PBE+D3(BJ) predicts that monoclinic Zr2TiMoSe8 (space group P2/m) (-1.5% [010] uniaxial strain) has an energy relative to the unstrained cell of 1.706 meV/atom and a uniaxial stress, positive in tension of -1.583 GPa.

DFT (PBE) predicts that NiSi (space group P63/mmc) (remark: doubtful: it includes the strain energy of another functional's geometry) has a formation energy of 0.00 eV/atom. In the lab, NiSi (Pnma) shows a formation enthalpy of -20.6 kcal/mol (298 K).

DFT (PBEsol) predicts that Ca3Ag3AsP2 (space group P3) has a bulk modulus of 75 GPa.

DFT (PBE) gives monoclinic In2Ga3As5 (space group C2) a volume of 25.9 Å³/atom.

DFT (PBE) gives tetragonal WSi2 (-2.25% [100] uniaxial strain) a volume of 13.5 Å³/atom. As measured, unstrained WSi2 (I4/mmm) has a volume of 13.48 Å³/atom (diffraction).

rVV10 predicts that hexagonal WNbS4 (space group P-6m2) has a formation energy of -1.02 eV/atom.

PET-OMat-S (machine-learned potential) gives Ag2PdO2 (space group Immm) (at 2 GPa) a volume of 13.9 Å³/atom. Measurements on Ag2PdO2 (Immm) at ambient pressure find a volume of 13.56 Å³/atom (diffraction).

PBE+D3(BJ) predicts that wurtzite CdS has a volume of 25.2 Å³/atom. In the lab, it shows a volume of 25.12 Å³/atom (diffraction).

DFT (PBE) gives orthorhombic GeSi3O8 (space group Cmmm) an electron effective mass of 0.40 m_e.

DFT (PBE) gives cubic HfO2 (space group Fm-3m) (at 3 GPa) an electron effective mass of 0.84 m_e.

DFT (PBEsol) predicts that beta-MnO2 (space group P42/mnm) (-1% biaxial strain in the (100) plane) has a volume of 9.1 Å³/atom. When unstrained MnO2 (P42/mnm) is measured, the volume is 9.25 Å³/atom (diffraction).

r2SCAN meta-GGA gives rock-salt AgCl (biaxial ε_∥ = +1.6%, (111) plane) a volume of 21.4 Å³/atom. In the lab, unstrained AgCl (Fm-3m) shows a volume of 21.33 Å³/atom (diffraction).

MEAM (force field) predicts that cubic TiCo (space group Pm-3m) (biaxial ε_∥ = -1.5%, (001) plane) has a volume of 12.3 Å³/atom.

DFT (PBE) predicts that Sn4GeSeTe4 (space group R3m) (at 1.5 GPa) has a lattice constant a of 4.370 Å, a lattice constant c of 54.28 Å, a density of 6.309 g/cm³, a mean distance to the nearest neighbour of 3.004 Å, a shortest distance from Te to its first shell of neighbours of 2.927 Å and a longest distance from Te to its first shell of neighbours of 3.266 Å.

rev-vdW-DF2 gives rhombohedral AgSbNCl (space group R3m) a formation energy of 0.09 eV/atom.

DFT (PBEsol) predicts that tetragonal PbHgSeTe (space group P4/mmm) has a volume of 28.3 Å³/atom.

LAK predicts that anti-CdI2-type Ag2O (biaxial ε_∥ = +1.5%, (0001) plane) has a density of states within about 0.2 eV of the Fermi level of 0.569 states/eV per atom, a mean Fermi velocity of 3.228 10⁵ m/s, an energy relative to the unstrained cell of 1.176 meV/atom and a mean in-plane stress, positive in tension of 0.781 GPa.

DFT (PBEsol) predicts that rhombohedral Nb3Mo3Co7 (space group R3m) (remark: doubtful: it includes the strain energy of another functional's geometry) has a formation energy of -0.15 eV/atom.

GFN1-xTB (tight binding) gives alpha-Si3N4 (biaxial ε_∥ = +3%, (0001) plane) a calculated band gap of 4.55 eV. Measurements on unstrained Si3N4 (P31c) find an optical gap of 5.6 eV (powder, diffuse reflectance edge).

r2SCAN meta-GGA predicts that tetragonal SrHfZn2 (space group P4/mmm) has a density of states within about 0.2 eV of the Fermi level of 0.473 states/eV per atom.

MACE-MPA-0 (machine-learned potential) predicts that tetragonal ScBa2BiO6 (space group P4/mmm) has a formation energy of -2.51 eV/atom.

SevenNet-0 (machine-learned potential) predicts that trigonal CoPdCu (space group P-3m1) (biaxial ε_∥ = -1.5%, (0001) plane) has a volume of 12.7 Å³/atom.

rev-vdW-DF2 predicts that PbHgSe2 (space group P3m1) has a calculated band gap of 0.36 eV.

DFT (PBE) predicts that W3ReFe8 (space group P3m1) (remark: doubtful) has a formation energy of -0.03 eV/atom.

HSE06 hybrid DFT predicts that LaVSe4 (space group P2/m) has a magnetic moment of 0.33 μB/atom.

vdW-DF-cx predicts that tetragonal Ba2TiNbO6 (space group P4/mmm) has a density of states at the Fermi level of 0.200 states/eV per atom.

DFT (PBEsol) gives trigonal GaAlN2 (space group P3m1) (constrained to the InAlN2 lattice) a calculated band gap of 1.63 eV.

PET-OMAD-S (machine-learned potential) predicts that Cs (space group Im-3m) has a volume of 109.1 Å³/atom. Experimentally, it has a volume of 111.66 Å³/atom (78 K, diffraction).

DFT (PBE) predicts that TiSnS4 (space group I-4m2) (remark: without LO-TO splitting) has a highest zone-center phonon of 359 cm-1.

DFT (PBEsol) gives tetragonal HfZr3O8 (space group I-42m) (biaxial ε_∥ = -0.75%, (110) plane) a strain normal to the (110) plane of 0.602 %.

DFT (PBE) predicts that monoclinic TiGeSi (space group P2) has a lattice constant a of 4.931 Å, a lattice constant b of 8.466 Å, a lattice constant c of 5.002 Å, a density of 5.430 g/cm³, a mean distance to the nearest neighbour of 2.595 Å and a β of the conventional cell of 119.5 °.

DFT (PBEsol) predicts that CdZrNi2In (space group Cmmm) (+1% uniaxial strain along [001]) has a volume of 16.6 Å³/atom.